Calculated properties

DFT (PBEsol) predicts that a (0001) film of vanadium disilicide (VSi2) (about 8 Å thick) has a lattice parameter a of 4.537 Å, a length of lattice vector b of 7.858 Å, an average nearest-neighbor distance ⟨d_NN⟩ of 2.467 Å and a thickness t measured between outermost atomic centres of 6.422 Å.
r2SCAN meta-GGA predicts that In substituting for Ge in GeSi2O6 (C2) (1 in 4) has a total magnetic moment per cell of 1 μ_B and a maximum local spin moment of 0.139 μ_B.
DFT-LDA gives a (100) slab of orthorhombic silver sulfide (Ag2S) (#63) (9.2 Å film) an electron affinity (EA) of 4.13 eV. In experiments on Ag2S (P21/c), the electron affinity is 3.66 eV.
DFT (PBEsol) predicts that orthorhombic Sn2SiGeO8 (#71) has an electron effective mass of 0.20 mₑ.
DFT (PBE) gives a neutral vacancy on the magnesium sublattice (VMg) (site 1 of 2) in orthorhombic Mg2Cd4ZnHgTe8 (#44) (32-atom cell) an average outward displacement of the defect's nearest neighbors of -0.153 Å and a largest atomic shift in the host crystal of 0.215 Å.
AM05 gives bismuth substituting for cadmium (BiCd) in rhombohedral CdHgSSe (#160) (1 in 7) a theoretical maximum bandgap in the neighbourhood of the Fermi energy of 0.424 eV and a theoretical energy of the lowest unoccupied state relative to the highest occupied state of 0.000 eV.
DFT-LDA predicts that quartz-type germanium dioxide (remark: doubtful: it includes the strain energy of another functional's geometry) has a formation energy of -1.85 eV per atom. Experimentally, it has a formation enthalpy of -551 kJ/mol, or -1.904 eV/atom (hexagonal, 298 K).
DFT (PBE) predicts that a neutral vacancy on the magnesium sublattice (VMg) in tetragonal CdMg2O3 (#119) (30-atom cell, from the pure elements) has an E_f of 8.23 eV.
LAK predicts that the (100) surface of SnSi3 (C2/m) (6.6 Å film, hydrogen-capped) has an ionisation energy of 4.96 eV.
rSCAN predicts that arsenic substituting for oxygen (AsO) (site 2 of 3) in Ruddlesden–Popper Ba3Zr2O7 (14.3% As) (remark: doubtful: the moment doesn't fit the electron count, so bands are partly filled on this k-mesh) has a theoretical maximum bandgap in the neighbourhood of the Fermi energy of 0.895 eV and a theoretical energy of the lowest unoccupied state relative to the highest occupied state of 0.000 eV.
HSE06@PBE gives a neutral vacancy on the aluminum sublattice (VAl) in hexagonal BaAlBO3F2 (#190) (48-atom cell) a theoretical maximum bandgap in the neighbourhood of the Fermi energy of 5.295 eV, a theoretical energy of the lowest unoccupied state relative to the highest occupied state of 1.907 eV, a total magnetic moment per cell of 3 μ_B and a maximum local spin moment of 0.424 μ_B. Experimentally, undoped BaAlBO3F2 (P-62c) has an optical gap of 7.52 eV (UV absorption edge).
DFT-LDA gives Sr2HfTiO6 (I4/m) an average ε_∞ of 5.267.
DFT (PBEsol) predicts that a sheet of Hf3S3TeSe2 has a theoretical E_g of 0.50 eV.
vdW-DF-cx gives HfZrWN3 (C2) a DOS within ~0.4 eV of E_F of 0.305 states/eV per atom.
DFT (PBEsol) predicts that the (100) surface of NaCuSe (P4/nmm) (6.0 Å film) has a theoretical minimum direct band gap of 0.338 eV.
DFT (PBEsol) gives a (010) slab of monoclinic GeSi2N4 (#11) (4.4 Å film) an electron affinity (EA) of 5.24 eV.